DFT results

Q: What does GFN1-xTB (tight binding) give for ordered AlP0.5As0.5 (space group F-43m, no. 216)?
A: The highest zone-centre vibration of the computed cell is 388.3 cm⁻¹ and the energy relative to the P-4m2 order is 2.629 meV/atom.

Task: estimate the PBE result for MnS (space group R-3m, no. 166) (under biaxial strain of -2.25% in the (0001) plane, other dimensions fixed).
Answer: highest zone-centre vibration of the computed cell 298.2 cm⁻¹, largest spin moment on one atom 4.079 μB, energy relative to the unstrained cell 10.64 meV/atom and mean in-plane stress, positive in tension -4.436 GPa
In the lab, unstrained MnS (Fm-3m) shows an ordered moment of 4.54 μB (powder, for Mn, 4.2 K, neutron diffraction).

Task: estimate the PET-OMat-S (machine-learned potential) result for a sheet of GeO.
Answer: highest zone-centre vibration of the computed cell 532.3 cm⁻¹

Task: estimate the MACE-MPA-0 (machine-learned potential) result for O3PbTi (space group I4/mcm, no. 140).
Answer: highest zone-centre vibration of the computed cell 754.1 cm⁻¹

Task: estimate the CHGNet 0.3.0 (machine-learned potential) result for ZnO (space group R-3m) (on the lattice of NiO).
Answer: highest zone-centre vibration of the computed cell 579.6 cm⁻¹

Task: estimate the PBE+D3 result for AuCuO (space group Cmme, no. 67) (in the AgCuO lattice).
Answer: highest zone-centre vibration of the computed cell 617.4 cm⁻¹

Task: estimate the PET-OMat-S (machine-learned potential) result for Fe (space group I4/mmm, no. 139) (under biaxial strain of -2.4% in the (110) plane).
Answer: highest zone-centre vibration of the computed cell 295.0 cm⁻¹

Q: What does PET-OMAD-S+D3(BJ) (machine-learned potential) give for Hg4SeTe2S (space group Aem2)?
A: The highest zone-centre vibration of the computed cell is 264.3 cm⁻¹ and the energy relative to the Pm order with 46% unlike pairs is -0.155 meV/atom.

Task: estimate the MACE-MPA-0 (machine-learned potential) result for AlLaNbO6Pb (space group P4/nmm, no. 129).
Answer: highest zone-centre vibration of the computed cell 762.3 cm⁻¹ and energy relative to the F-43m order -9.560 meV/atom

Q: What does rVV10 give for ordered PbTe0.5Se0.5 (space group Pmc2_1, no. 26) (in the Sn2TeSe lattice)?
A: The highest zone-centre vibration of the computed cell is 146.2 cm⁻¹.

Q: What does MACE-MPA-0 (machine-learned potential) give for Br6KRbSe (space group P4/nmm, no. 129)?
A: The highest zone-centre vibration of the computed cell is 203.8 cm⁻¹ and the energy relative to the I-4m2 order is -0.521 meV/atom.

Task: estimate the CHGNet 0.3.0 (machine-learned potential) result for CdO (space group Fm-3m).
Answer: highest zone-centre vibration of the computed cell 384.5 cm⁻¹

Task: estimate the MACE-MPA-0 (machine-learned potential) result for Cl6CsKSn (space group P4/nmm, no. 129).
Answer: highest zone-centre vibration of the computed cell 296.4 cm⁻¹ and energy relative to the F-43m order -3.532 meV/atom

Q: What does MACE-MPA-0 (machine-learned potential) give for Sc2O3 (space group C2/m)?
A: The highest zone-centre vibration of the computed cell is 622.0 cm⁻¹.

Q: What does vdW-DF-C09 give for Bi-I?
A: The highest zone-centre vibration of the computed cell is 100.5 cm⁻¹.

Q: What does PBEsol give for Pd?
A: The highest zone-centre vibration of the computed cell is 226.6 cm⁻¹.

Q: What does MACE-MPA-0 (machine-learned potential) give for NbO4 (space group P4/mcc, no. 124)?
A: The highest zone-centre vibration of the computed cell is 499.8 cm⁻¹.

Task: estimate the RPBE result for CaO4Zn3 (space group Pmm2, no. 25).
Answer: highest zone-centre vibration of the computed cell 512.1 cm⁻¹ and energy relative to the I-42m order 10.53 meV/atom

Task: estimate the PBE result for KTaO3 (space group Pm-3m).
Answer: highest zone-centre vibration of the computed cell 854.4 cm⁻¹

Task: estimate the LDA result for rhombohedral Sb (space group R-3m, no. 166).
Answer: highest zone-centre vibration of the computed cell 142.3 cm⁻¹

Q: What does PBE give for BeO2Sr (space group Cmcm, no. 63)?
A: The highest zone-centre vibration of the computed cell is 894.6 cm⁻¹.

Task: estimate the SevenNet-0 (machine-learned potential) result for FeO3Ru (space group R3m, no. 160).
Answer: highest zone-centre vibration of the computed cell 638.2 cm⁻¹

Task: estimate the PET-OMat-S (machine-learned potential) result for AuNiPdZn (space group P4_222, no. 93).
Answer: highest zone-centre vibration of the computed cell 214.6 cm⁻¹ and energy relative to the F-43m order 8.736 meV/atom

Task: estimate the CHGNet 0.3.0 (machine-learned potential) result for PtMnO2 (space group P4/mmm) (remark: doubtful: it relaxed to a cell whose proportions differ from the given one's by over 8%).
Answer: highest zone-centre vibration of the computed cell 487.2 cm⁻¹

Q: What does CHGNet 0.3.0 (machine-learned potential) give for MgO?
A: The highest zone-centre vibration of the computed cell is 528.8 cm⁻¹.

Task: estimate the MACE-MPA-0 (machine-learned potential) result for HO3Ta (space group R-3c, no. 167).
Answer: highest zone-centre vibration of the computed cell 1271 cm⁻¹

Task: estimate the MACE-MPA-0 (machine-learned potential) result for perovskite KZnF3 (space group Pm-3m) (on the lattice of KNiF3).
Answer: highest zone-centre vibration of the computed cell 529.2 cm⁻¹

Q: What does PBE give for O2Se (space group P4_12_12, no. 92)?
A: The highest zone-centre vibration of the computed cell is 822.1 cm⁻¹.

Q: What does SevenNet-0 (machine-learned potential) give for Al2CaHfO6 (space group Pmma, no. 51) (67% unlike-species pairs, Pmma ordering)?
A: The highest zone-centre vibration of the computed cell is 746.4 cm⁻¹ and the energy relative to the Imm2 order is 13.18 meV/atom.

Task: estimate the PW91 result for gray As.
Answer: highest zone-centre vibration of the computed cell 253.9 cm⁻¹

Q: What does SevenNet-0+D3(BJ) (machine-learned potential) give for AsNbO4 (space group Pmn2_1, no. 31)?
A: The highest zone-centre vibration of the computed cell is 854.5 cm⁻¹.

Q: What does PET-MAD-S 1.6 (machine-learned potential) give for TaSbO5 (space group Amm2)?
A: The highest zone-centre vibration of the computed cell is 995.5 cm⁻¹.